Computed values

ordered Hf0.25Zr0.5Ti0.25O2 (space group I-4), antimony substitutional on titanium, 1 of 4 replaced
functional: r2SCAN
lattice constant a: 5.050 angstrom
unit-cell edge length c: 10.46 angstrom
average bond length at the dopant site (4 nearest neighbors): 2.015 angstrom
relative change in volume per atom: 1.126 %

AgSc, (110) surface slab, film thickness ~7 Å
functional: PBEsol
average DOS within approximately ±0.2 eV of the Fermi level: 1.225 states/eV per atom

Si2C (space group Imm2), neutral silicon vacancy (next to 2 C), 30-atom simulation cell
functional: GFN1-xTB (tight binding)
average DOS within approximately ±0.4 eV of the Fermi level: 0.103 states/eV per atom

NiSi2 (space group Fm-3m)
functional: PBEsol
lattice constant a: 5.387 angstrom
measured: a = 5.406 Å (cubic Fm-3m, diffraction)

Y5Gd (space group Amm2)
functional: SevenNet-l3i5 (machine-learned potential)
Hill shear modulus: 13.86 GPa
Hill Young's modulus EH: 37.20 GPa
polycrystalline Poisson's ratio ν (Hill average): 0.342
longitudinal sound speed in the polycrystalline material: 3.376 km/s
polycrystalline shear wave velocity: 1.656 km/s
elastic Debye temperature θD: 172.7 K

AlP, (110) film, about 8 Å thick, with Sb for the outermost P
functional: HSE06
CBM depth below vacuum: 4.04 eV

B31 NiSi, aluminum substitutional on silicon, 1 of 16 replaced
functional: PBE
remark: doubtful: the k-mesh, or the interpolation on it, may be too coarse
lattice constant a: 5.212 angstrom
lattice constant b: 3.336 angstrom
unit-cell edge length c: 5.652 angstrom

Al4Ti (001) (space group Immm), 7.0 Å thick
functional: CHGNet 0.3.0 (machine-learned potential)
surface energy σ: 0.74 J m⁻²

Ga4As3P (space group P-43m)
functional: PBE+D3
atomic volume: 22.9 Å³/atom

ordered Cd0.2Zn0.8Se (100) (space group I-4m2), 8.1 Å thick
functional: PBE
remark: doubtful: it includes the strain energy of another functional's geometry
surface energy σ: 0.33 J m⁻²

Mo2SSe3 (space group Pmn21), sheet, 2 layers
functional: rev-vdW-DF2
remark: doubtful
CBM depth below vacuum: 4.61 eV

TiTaSi4 (space group F222), Mo substituting for Ti, 1 in 6
functional: PET-OMAD-S (machine-learned potential)
ΔE_sub: 0.50 eV

TaSi4C5 (space group P3m1)
functional: PBEsol
remark: doubtful: the average over energy may be far from the value at the Fermi level itself, and can even change the other way
average DOS within approximately ±0.4 eV of the Fermi level: 0.186 states/eV per atom

MgGeO3 (100) (space group C2/m), 6.2 Å thick
functional: revPBE
remark: doubtful: it includes the strain energy of another functional's geometry
surface energy σ: 0.09 J m⁻²

InGaAlAs3 (space group P3m1)
functional: PBEsol
lattice constant a: 4.101 angstrom
unit-cell edge length c: 20.30 angstrom

SnSi3CGe3 (010) (space group Cm), 3.8 Å thick
functional: PBE
remark: doubtful: it includes the strain energy of another functional's geometry
surface energy σ: 0.74 J m⁻²